When AuSn4 (Aea2) is measured, the density is 8.931 g/cm³ (297.8 K, specific gravity of alloy at this composition). With r2SCAN+rVV10, we obtain for η-AuSn4 [Ccce, No. 68] a density of 8.91 g/cm³, an energy above competing phases of 55 meV/atom, a cohesive energy of 3.54 eV/atom and a states at Fermi level of 0.41 per eV per atom. With r²SCAN, we obtain for Pr3Nd2Pt2Bi [Pna2_1, No. 33] a density of 9.19 g/cm³, an energy above competing phases of 68 meV/atom and a states at Fermi level of 0.80 per eV per atom. Calculations on SrZr2N3 [P-3m1] with r²SCAN yield a bulk modulus of 189 GPa. Calculations on CuNiPtTe3 [C2/m, No. 12] with r2SCAN+rVV10 yield a volume of 22.6 Å³/atom. Experiment gives AlN (P63mc) a volume of 10.43 Å³/atom (diffraction). With HSE06, we obtain for wurtzite AlN a volume of 10.4 Å³/atom. Calculations on YNi2Ge2 [I4/mmm] with r2SCAN+U yield a net magnetic moment of 0.00 μB/atom. Experiment gives HoOCl (P4/nmm) a volume of 16.68 Å³/atom (diffraction). Calculations on HoOCl [P4/nmm] with r2SCAN+rVV10 yield a volume of 16.2 Å³/atom. With r²SCAN, we obtain for a (110) slab of LaCrB4 [Pbam, No. 55] a surface energy of 2.15 J/m2. Calculations on a (112) slab of CaCoPt4AuSn [P4/mmm, No. 123] with r²SCAN (remark: on (112), O next to Au and Ca, H to Pt) yield an energy of H2O's fragments side by side in r2SCAN of -0.53 eV. Calculations on a (001) slab of Ti3Cu4Sn4 [I-42m, No. 121] with r²SCAN (remark: may be polar) yield a surface energy of 1.38 J/m2. With r2SCAN+D4, we obtain for YSc3Hf5Ge8Se24 [Cm] a density of 5.78 g/cm³ and a states at Fermi level of 0.153 per eV per atom. Calculations on TaMo5HTe8 [P3_1, No. 144] with r²SCAN yield a formation energy of -0.31 eV/atom. With r²SCAN, we obtain for a (102) slab of SrCu2Si2 [I4/mmm, No. 139] a work function of 3.16 eV. With HSE06+D3, we obtain for KW2O4F5 [C2/c] a calculated band gap of 4.44 eV. With r²SCAN, we obtain for Li2MgCdAl2P4 [I-4] a volume of 19.2 Å³/atom. With r2SCAN linear response, Monte Carlo, we obtain for Fe7Pd3 [C2/m, No. 12] (transition: Curie) a Curie temperature by linear response of 1479 K. Calculations on Cs2Pt [P6_3/mmc, No. 194] with r2SCAN+rVV10 yield a volume of 36.2 Å³/atom. With HSE06, we obtain for CdCN2 [R-3m, No. 166] a calculated band gap of 3.65 eV. Measurements on MoO3 (Pnma) find a band gap of 2.9 eV (direct). With r2SCAN+U, we obtain for MoO3 [P-421c] a calculated band gap of 1.94 eV. Calculations on MnPt [P4/mmm] with r²SCAN yield a formation energy of -0.76 eV/atom. With the study of a defect (r2SCAN+rVV10, against HSE06's band edges), we obtain for P on S's site in Si2H2S3 [Pnma] a defect's formation energy in mid-gap, under the growth that favours it of 1.38 eV. With r²SCAN, we obtain for Cs3WAsSe3 [Pnma] a shear modulus of 5 GPa and a Young's modulus of 15 GPa. With r²SCAN, we obtain for a (001) slab of La4Ti26N39 [C2/m, No. 12] a work function of 2.87 eV. With r²SCAN, we obtain for Li3Ca3Y3Mg17Zn3H [R3m, No. 160] (non-spin-polarized) a volume of 22.8 Å³/atom.